Crystal, Space group, System, measured, Theory, Remark, Result
Pt₄Te, "P4̄2₁c, No. 114", on the lattice of Pt4Se, -, r²SCAN, "doubtful: the average over energy may be far from the value at the Fermi level itself, and can even change the other way", average DOS within approximately ±0.2 eV of the Fermi level 0.372 states/eV per atom
L21 SnCuNi₂, -, at 4 GPa, -, PBEsol, -, average DOS within approximately ±0.2 eV of the Fermi level 0.521 states/eV per atom; mean Fermi speed 6.388 10⁵ m/s
BiHfBa₂O₆, "P1̄, No. 2", -0.8% biaxial strain in the (010) plane, -, PBEsol, -, average DOS within approximately ±0.2 eV of the Fermi level 0.247 states/eV per atom; E_strain 1.375 meV atom⁻¹; half-trace of the in-plane stress tensor (compression negative) -1.707 GPa
Al₄Ni₂MoTi, "Pmm2, No. 25", -, -, rev-vdW-DF2, -, average DOS within approximately ±0.2 eV of the Fermi level 0.639 states/eV per atom
InPt₂, "P6₃/mmc, No. 194", on the lattice of Ni2In, -, PBEsol, -, average DOS within approximately ±0.2 eV of the Fermi level 0.270 states/eV per atom
Al₄GaY₂Si, "Amm2, No. 38", -, -, PBEsol, -, average DOS within approximately ±0.2 eV of the Fermi level 0.231 states/eV per atom; GH 39.83 GPa; polycrystalline Young's modulus (Hill) 102.6 GPa; ν_VRH 0.289; polycrystalline longitudinal sound velocity 5.586 km s⁻¹; vt (polycrystal) 3.045 km s⁻¹
BiYLa₂Te₂, "Imm2, No. 44", -, -, r²SCAN+SOC, -, average DOS within approximately ±0.2 eV of the Fermi level 0.547 states/eV per atom
FeLaSi₃, "I4mm, No. 107", -4.5% uniaxial strain along [110], -, optB88-vdW, -, average DOS within approximately ±0.2 eV of the Fermi level 0.461 states/eV per atom
molybdenum diphosphide (MoP₂), "Cmc2₁, No. 36", -1.5% uniaxial strain along [100], -, vdW-DF-cx, -, average DOS within approximately ±0.2 eV of the Fermi level 0.158 states/eV per atom
W₅Mo₃, "Im3̄m, No. 229", -, -, PBEsol, -, average DOS within approximately ±0.2 eV of the Fermi level 0.532 states/eV per atom
ZnZr₆Sb₂, "P6̄2m, No. 189", at 3 GPa, -, vdW-DF2, -, average DOS within approximately ±0.2 eV of the Fermi level 0.690 states/eV per atom
NiMnCoFe₃, "P4mm, No. 99", -, -, PBEsol+SOC, -, average DOS within approximately ±0.2 eV of the Fermi level 1.350 states/eV per atom; largest on-site spin moment 2.679 μ_B; maximum absolute site-resolved orbital moment m_orb 0.065 μ_B
L12 GaFe₃, -, +1% uniaxial strain along [110], unstrained GaFe3 (Fm-3m): ordered moment = 1.7 μB (for Fe), optB88-vdW+SOC, -, average DOS within approximately ±0.2 eV of the Fermi level 0.567 states/eV per atom; largest on-site spin moment 2.339 μ_B; maximum absolute site-resolved orbital moment m_orb 0.063 μ_B
La2Mn3ZnSi4, P-4m2, spins ferromagnetic, -, rev-vdW-DF2, -, average DOS within approximately ±0.2 eV of the Fermi level 0.699 states/eV per atom; spin polarization near the Fermi level -25.42 %; largest on-site spin moment 2.785 μ_B
GaNbZr, "I4/mmm, No. 139", +3% uniaxial strain along [110], -, rSCAN, -, average DOS within approximately ±0.2 eV of the Fermi level 0.840 states/eV per atom
Hf3GeN, Cmcm, -0.8% biaxial strain in the (100) plane, -, PBEsol, -, average DOS within approximately ±0.2 eV of the Fermi level 0.387 states/eV per atom; E_strain 1.884 meV atom⁻¹; half-trace of the in-plane stress tensor (compression negative) -2.161 GPa